| Crystal | Space group | System | Functional | Calculated energy gap [eV] | observed |
|---|---|---|---|---|---|
| hexagonal MoCo$_{3}$ | P$\bar{6}$m2, hexagonal | - | PBEsol | 0.00 | - |
| orthorhombic ordered W$_{0.6}$Mo$_{0.4}$ | Fmmm, orthorhombic | (001) plane strained biaxially by +1% | revTPSS | 0.00 | - |
| trigonal HfReS$_{2}$Se$_{2}$ | P3m1, trigonal | +3% (0001) biaxial strain, out-of-plane dimension fixed | PBE+D3(BJ) | 0.00 | - |
| orthorhombic GaAl$_{2}$As$_{3}$ | Imm2, orthorhombic | uniaxial strain ε = -3.6% along [100] | HSE06 | 1.80 | - |
| rhombohedral ordered SnSe$_{0.4}$Te$_{0.6}$ | R$\bar{3}$m, rhombohedral | - | LDA | 0.00 | - |
| tetragonal ordered BaZr$_{0.5}$Ti$_{0.5}$O$_{3}$ | P4mm, tetragonal | uniaxial strain ε = +2% along [100] | GW (G0W0@PBE) | 4.02 | unstrained BaZr0.5Ti0.5O3 (alloy, Pm-3m): band gap 3.3 eV (diffuse reflectance) |
| orthorhombic NbTiSiGe | Pmmm, orthorhombic | pressure: 2.5 GPa | r2SCAN | 0.00 | - |
| monoclinic Ta$_{3}$Ir$_{2}$Co$_{6}$Al | Cm, monoclinic | pressure: 3 GPa | vdW-DF-C09 | 0.00 | - |
| rhombohedral Al$_{2}$AsBi | R3m, rhombohedral | - | HSE06 | 0.39 | - |
| ZrS2 | Pca21 | - | GW (G0W0@PBEsol) | 1.69 | ZrS2 (P-3m1): band gap 1.78 eV (single crystal, optical absorption) |
| tetragonal stannic oxide (SnO$_{2}$) | P4$_{2}$/nmc, tetragonal | - | r²SCAN+rVV10 | 1.68 | SnO2 (rutile, P42/mnm): band gap 3.8 eV (powder, UV-vis-NIR diffuse reflectance) |
| cubic Y$_{2}$RuAlO$_{6}$ | Fm$\bar{3}$m, cubic | - | LAK | 0.00 | - |
| trigonal TaNbC | P3m1, trigonal | - | PBEsol | 0.00 | - |
| zinc(II) oxide (ZnO) | - | uniaxial strain ε = -0.5% along [11$\bar{2}$0] | PBE | 0.72 | unstrained ZnO (adamantine, P63mc): band gap 3.3 eV (300 K) |
| Ge2CN4 | Aea2 | - | PBE0@PBE | 5.54 | - |
| cubic Y2O3 | Ia-3 | - | HSE06@PBE | 5.79 | band gap 5.6 eV (approximate) |